First-principles data

BEEF-vdW predicts that MgHfPd in #129 has a volume of 19 Å³ per atom.
HSE06 predicts that Heusler TiCo2Al in #225 (under uniaxial strain of +2% in the [110] direction) (remark: doubtful) has a calculated band gap of 0.0 eV.
PBEsol predicts that CaPbF6 in #148 has a calculated band gap of 2.8 eV.
Experiment gives unstrained BP (zinc blende, F-43m) a highest zone-centre phonon of 794 cm⁻¹ (300 K, Raman scattering). PET-OMAD-S (machine-learned potential) predicts that wurtzite BP (under biaxial strain of +0.75% in the (11-20) plane) (remark: without LO-TO splitting) has a highest zone-center phonon frequency of 783 cm⁻¹.